DFT results

We ran r2SCAN on ScMn$_3$Si (Fm$\bar{3}$m) and found that its maximum magnetic moment on an individual atom is 3.75 μB, its magnetization is 0.01 T and its spin polarization ratio at the Fermi energy (absolute value) is 19 %.
When Ti$_2$MoCr (Pmma) is calculated with r2SCAN, the maximum magnetic moment on an individual atom is 2.47 μB, the magnetization is 0.00 T, the spin polarization ratio at the Fermi energy (absolute value) is 0.00 % and the energetic preference for ferromagnetism over the lowest-lying alternative ordering is -245 meV per magnetic atom.
When Ru3As2 (P-1) is calculated with r2SCAN+rVV10, the maximum magnetic moment on an individual atom is 0.31 μB, the magnetization is 0.00 T, the spin polarization ratio at the Fermi energy (absolute value) is 0.00 % and the energetic preference for ferromagnetism over the lowest-lying alternative ordering is -8 meV per magnetic atom.
We ran r2SCAN on KCuFe2S4 (Cc) and found that its maximum magnetic moment on an individual atom is 3.36 μB, its magnetization is 0.00 T and its energetic preference for ferromagnetism over the lowest-lying alternative ordering is -426.8 meV per magnetic atom.
When RaFe$_2$O$_3$(OH)$_2$·9H$_2$O (P$\bar{1}$) is calculated with r2SCAN+U+rVV10, the maximum magnetic moment on an individual atom is 3.70 μB, the magnetization is 0.00 T and the energetic preference for ferromagnetism over the lowest-lying alternative ordering is -232 meV per magnetic atom.
When Ti$_2$Mn$_3$CoGa$_2$ (Pn$\bar{3}$m) is calculated with r2SCAN, the maximum magnetic moment on an individual atom is 3.04 μB, the magnetization is 0.72 T, the spin polarization ratio at the Fermi energy (absolute value) is 18 % and the energetic preference for ferromagnetism over the lowest-lying alternative ordering is -16 meV per magnetic atom.
When CuFe$_2$SnC$_2$O$_4$F$_{12}$ (C2/c) is calculated with r2SCAN+rVV10, the maximum magnetic moment on an individual atom is 4.00 μB, the magnetization is 0.04 T and the energetic preference for ferromagnetism over the lowest-lying alternative ordering is -76 meV per magnetic atom.
We ran r2SCAN+rVV10 on TiP (I4$_1$md) (remark: the magnetic order is undecided) and found that its maximum magnetic moment on an individual atom is 0.48 μB, its magnetization is 0.27 T, its spin polarization ratio at the Fermi energy (absolute value) is 6 % and its energetic preference for ferromagnetism over the lowest-lying alternative ordering is 0.5 meV per magnetic atom.
When CoAgGe (P2$_1$/c) is calculated with r2SCAN, the maximum magnetic moment on an individual atom is 1.30 μB, the magnetization is 0.00 T and the spin polarization ratio at the Fermi energy (absolute value) is 0.00 %.
When KFeO$_2$ (Cc) is calculated with r2SCAN, the maximum magnetic moment on an individual atom is 3.52 μB, the magnetization is 0.00 T and the energetic preference for ferromagnetism over the lowest-lying alternative ordering is -401 meV per magnetic atom. As measured, KFeO2 (Pbca) has an ordered moment of 3.91 μB (for Fe, neutron powder diffraction).
When NaCr$_3$O$_8$ (C2/m) is calculated with r2SCAN+U, the maximum magnetic moment on an individual atom is 2.32 μB, the magnetization is 0.00 T and the energetic preference for ferromagnetism over the lowest-lying alternative ordering is -5 meV per magnetic atom.
We ran r2SCAN on GdTa$_3$O$_9$ (P2$_1$/m) (remark: the magnetic order is undecided) and found that its maximum magnetic moment on an individual atom is 6.89 μB, its magnetization is 0.00 T and its energetic preference for ferromagnetism over the lowest-lying alternative ordering is 0.0 meV per magnetic atom.